DFT results

rev-vdW-DF2 predicts that NbO₂I in #40 has a density of 5.39 g/cm^3 and an energy above the lowest-energy combination of other phases of -17 meV atom⁻¹.

GGA-PBE gives Li₂CaGe₂ in #139 a density of 3.26 g/cm^3, an energy above the lowest-energy combination of other phases of 31 meV atom⁻¹, a cohesive energy (E_coh) of 2.98 eV/atom and an electronic density of states at the Fermi level N(EF) of 0.30 per eV per atom.

HSE06+D3 predicts that BiBr₂Cl in #63 has a calculated VBM–CBM gap of 3.0 eV.

r2SCAN meta-GGA gives RaAl₆Ge₂ in #139 a calculated VBM–CBM gap of 0.0 eV.

PBEsol, harmonic gives CsLiThTe3 in Cmcm (element: Cs) a lowest Γ-point optical phonon frequency (PBEsol, negative if imaginary) of 29 cm-1, a highest Γ-point phonon frequency without LO-TO splitting (PBEsol) of 342 cm-1, a lowest cell-doubling zone-boundary phonon frequency from PBEsol (imaginary frequencies given as negative) of 17 cm-1, a largest imaginary phonon frequency from PBEsol (shown as negative, 0 if none) of 0 cm-1, a maximum lattice vibrational frequency at the PBEsol level of 345 cm-1 and an average phonon wavenumber in GGA-PBEsol of 119 cm-1.

r2SCAN+rVV10 predicts that Y3TiBi5 in P63/mcm has a cell volume per atom of 27 Å³ per atom.

r2SCAN meta-GGA gives Cu₂ZnHfTe₄ in #111 a density of 6.51 g/cm^3, an energy above the lowest-energy combination of other phases of 35 meV atom⁻¹ and a cohesive energy (E_coh) of 3.61 eV/atom.

r2SCAN meta-GGA predicts that Na₅LiO₂Se in #123 has a density of 2.26 g/cm^3, an energy above the lowest-energy combination of other phases of 46 meV atom⁻¹ and a cohesive energy (E_coh) of 3.07 eV/atom.

r2SCAN+rVV10 predicts that Sr₂NbO₄ in #123 has a density of 5.39 g/cm^3, an energy above the lowest-energy combination of other phases of 36 meV atom⁻¹, a cohesive energy (E_coh) of 6.24 eV/atom and an electronic density of states at the Fermi level N(EF) of 0.16 per eV per atom.

r2SCAN meta-GGA predicts that YRh3CdIn in P3m1 has a magnetic moment per atom of 0.0 μB per atom.

the static χ⁽²⁾, static, by perturbation theory predicts that Cs₂NaAsF₆ in #225 has a maximum static SHG coefficient for parallel polarizations of 0.00 pm/V and a static Kurtz–Perry effective NLO coefficient dKP of 0.00 pm/V.

r2SCAN meta-GGA gives ThAg₂ in #191 a signed spin polarisation of the current (majority +, minority −) of 0.0 %.

r2SCAN+rVV10 gives LiAgAs₂Te₄ in #11 a cell volume per atom of 29 Å³ per atom.

r2SCAN+rVV10, without spin-orbit coupling predicts that MgAl₃Te₄I in #156 has an electron effective mass of 0.42 m0.

r2SCAN meta-GGA predicts that double perovskite Sr₂NdTaO₆ has an E_f of -3.4 eV/atom.

r2SCAN meta-GGA predicts that YIr2 in P63/mmc has a cell volume per atom of 18 Å³ per atom. In the lab, YIr2 (Fd-3m) shows a volume of 17.75 Å³/atom (diffraction).